1. carbon dioxide-III, at a pressure of 4 GPa: rVV10 theoretical smallest direct gap 7.189 eV
2. PbGeTeO₆ (space group P6̄c2, #188): mBJ harmonic mean of the directional hole effective masses 0.768 m₀
3. Mo4Mn5CrNi2 (space group C2/m): HSE06 Debye temperature from elastic wave velocities 516.0 K
4. SrIn (space group Cmcm, #63): HSE06 volume per atom 35.6 A^3/atom
5. AlRuNi₂C (space group P4/mmm, #123): PET-OMat-S (machine-learned potential) elastic stiffness c44 76.86 GPa, Voigt-Reuss-Hill Poisson ratio ν_VRH 0.312, polycrystalline longitudinal sound velocity 6.728 km s⁻¹, polycrystalline shear wave velocity 3.518 km s⁻¹, Debye temperature from elastic wave velocities 520.2 K
6. Ti₄CoAg₈Al₃ (space group P4/mmm, #123), at a pressure of 8 GPa: HSE06 net magnetization 0.43 μB/atom
7. Sn₂TiO₄ (space group P4₂/mbc, #135), +3% [110] uniaxial strain: r2SCAN theoretical band gap 1.30 eV [experiment: Sn2TiO4 (P42/mbc): optical gap 1.5 eV (roughly, the onset of the photovoltage, at an unstated temperature, by surface photovoltage spectroscopy, on a powder)]
8. Fe₃Ni₇ (space group C2/m, #12): PET-OMat-S (machine-learned potential) (remark: without LO-TO splitting) top zone-centre optical mode 277 cm⁻¹
9. SnVS2Se2 (space group P-3m1): rMS-RPBEl (remark: doubtful: it includes the strain energy of another functional's geometry) formation enthalpy -0.43 eV atom⁻¹
10. CsKGe₂H₆ (space group Pm, #6), in the RbKGe₂H₆ lattice: HSE06 theoretical smallest direct gap 3.290 eV, Hill shear modulus 6.86 GPa, modulus of elasticity (Hill average) 17.81 GPa, Voigt-Reuss-Hill Poisson ratio ν_VRH 0.298, polycrystalline longitudinal sound velocity 2.861 km s⁻¹, polycrystalline shear wave velocity 1.535 km s⁻¹
11. Y₂Sc₂O (space group P4/mmm, #123), at a pressure of 4 GPa: PBEsol theoretical band gap 0.00 eV
12. CuO (space group P63mc): r2SCAN optical reflectivity at a wavelength of 589 nm 39.19 %, RI at 589 nm 1.103, optical extinction coefficient at a wavelength of 589 nm 1.683, RI at 193 nm 1.542, optical extinction coefficient at a wavelength of 193 nm 0.450 [experiment: CuO (tenorite, C2/c): refractive index 2.63 (at 589 nm, single value given for biaxial crystal)]
13. LaCe₂Fe₃Ge₉ (space group Fmm2, #42), +0.5% (001) biaxial strain: PBEsol theoretical band gap 0.00 eV
14. Hf₂LuCo₉ (space group R3̄m, #166): r2SCAN crystal density 11.02 g/cm³, avg. NN distance r_NN 2.489 Å, cell parameter a 4.852 Å, lattice constant c 23.56 Å, Lu-site bond length averaged over the 20 nearest neighbours 3.054 Å
15. CsAuTeSe₂ (space group C2/c, #15): PET-OMat-S+D3(BJ) (machine-learned potential) formation enthalpy -0.46 eV atom⁻¹
16. Hf2VIn (space group P4/mmm): LDA DOS within ~0.2 eV of E_F 1.090 states/eV per atom, mean carrier speed at the Fermi energy 2.782 10⁵ m/s
17. Ni₂SnSb (space group P6̄m2, #187), +1.5% (112̄0) biaxial strain: LAK volume per atom 18.2 A^3/atom
18. Sc2FeAl4Sn2 (space group I4/mmm): AM05 DOS within ~0.2 eV of E_F 0.334 states/eV per atom
19. Hf₂ZrSiSe₈ (space group P4̄2m, #111): GAM theoretical band gap 0.37 eV
20. B2 PdAl (space group Pm3̄m, #221), +0.8% (001) biaxial strain: PET-OMAD-S (machine-learned potential) strain energy E_s 0.846 meV/atom, mean in-plane normal stress in the tension-positive convention 1.159 GPa
21. MoZn₁₂ (space group Im3̄, #204): r2SCAN+rVV10 DOS within ~0.4 eV of E_F 0.288 states/eV per atom
22. SrHfTeO₆ (space group P312, #149): N12 (remark: without LO-TO splitting) top zone-centre optical mode 686 cm⁻¹
23. ZrSn3Se8 (space group P-3m1), +2.25% shear strain between [11-20] and [0001]: PET-OMat-S+D3(BJ) (machine-learned potential) strain energy E_s 0.384 meV/atom, shear component of the stress tensor 0.210 GPa
24. TiNbMoAl₂ (space group P1̄, #2), +2% [001] uniaxial strain: r2SCAN d_max from Al to its first coordination shell 3.235 Å, mean lateral strain ε_lat -0.680 %